First-principles data

Within an optimally tuned hybrid, magnesium thioaluminate (Pc, No. 7) is found to have a calculated energy band gap of 6.0 eV. In experiments on MgAl2S4 (Pnma), the band gap is 4.33 eV (single crystal, 13 K, optical absorption).
Within r²SCAN with independent particles and HSE06's gap, SnP<sub>7</sub> (R-3, No. 148) (gap: HSE06, wavelength: 589, thickness: 500) is found to have an IPA optical dielectric constant of 7.87.
Within r²SCAN, Sc<sub>2</sub>MgC (P-3m1, No. 164) is found to have a heat of formation of -0.4 eV/atom.
KLiCd<sub>3</sub>S<sub>4</sub> (P3m1, No. 156) was studied in HSEsol, where its cell volume per atom equals 23 A^3/atom.
Within r²SCAN+U fit to orders, Monte Carlo, V2O3F (Pc) is found to have a T<sub>C</sub> from J<sub>ij</sub> fitted to energies of spin configurations of 181 K.
Within HSE, sodium arsenide (P6<sub>3</sub>/mmc, No. 194) is found to have a calculated E<sub>g</sub>^dir of 0.78 eV.
Within HSE, BiCu<sub>2</sub>BS<sub>4</sub> (I-42m, No. 121) is found to have a calculated E<sub>g</sub>^dir of 0.96 eV.
VMnNi2Sb2 (P21/m) was studied in r²SCAN+rVV10, where its calculated energy band gap equals 0.0 eV.